[PBEsol] GeSi₃O₈ (P3), -1.6% strain applied along the [0001] axis: direction-averaged hole mass m_h (harmonic mean) = 1.877 m0, total energy per atom referenced to zero strain = 2.565 meV per atom, σ (uniaxial, tension positive) = -3.100 GPa
[r²SCAN] Fe2V3NiO8 (Cm): net magnetic moment μ = 0.04 μB per atom
[r²SCAN+D3(BJ)] Cd₄Zn₂S₅Te (P3m1), at 0.5 GPa: calculated minimum direct band gap = 0.744 eV
[PBE] ScCr₄Mn (P-3m1): formation energy from the elements = 0.19 eV per atom
[PBE] HfVO₄ (P4/mmm): D(E) averaged from about 0.2 eV below to about 0.2 eV above E_F = 0.323 states/eV per atom, spin polarisation near the Fermi level = 100 %, largest on-site spin moment = 1.005 μB
[PBEsol] MnTe (Fm-3m) (remark: not the ground state): net magnetic moment μ = 2.10 μB per atom
[LDA] Sc₆NiTe₂ (P-62m), -1.6% strain applied along the [11-20] axis: D(E) averaged from about 0.2 eV below to about 0.2 eV above E_F = 1.169 states/eV per atom, total energy per atom referenced to zero strain = -0.148 meV per atom, σ (uniaxial, tension positive) = -1.078 GPa
[HSE06@PBE] Cd₂ZnTe₃ (P3m1): calculated energy gap = 1.28 eV
[LDA] Sr₂FeTaO₆ (P4/mmm), +1.6% strain applied along the [100] axis: net magnetic moment μ = 0.37 μB per atom
[PBEsol] ZnAlPS (R3m) (remark: without LO-TO splitting): highest Γ-point phonon frequency = 453 cm⁻¹
[PBE+U] Ba₅Ta₂V₂O₁₅ (P-3m1): lattice constant a = 5.741 Å, lattice parameter c = 11.83 Å
[GFN1-xTB (tight binding)] 2H-germanium, initial structure: lonsdaleite: mean atomic volume = 24.3 Å³ per atom [experimental value: Ge (Fd-3m): volume 22.63 Å³/atom (diffraction)]
[PET-OMat-S (machine-learned potential)] Sr₂SiCO₆ (R32), biaxially strained by +2% in the (0001) plane: mean atomic volume = 16.0 Å³ per atom
[PET-OMat-S (machine-learned potential)] CsCl-type AuZn: mean atomic volume = 16.2 Å³ per atom [experimental value: volume 16.23 Å³/atom (diffraction)]
[PBE] ZnO (R-3m), on the lattice of NiO: average nearest-neighbor distance = 2.095 Å, ⟨d⟩ from the Zn site to its 6 NNs = 2.095 Å
[HSE06@PBE] BiIn₃O₆ (R3): calculated minimum direct band gap = 3.356 eV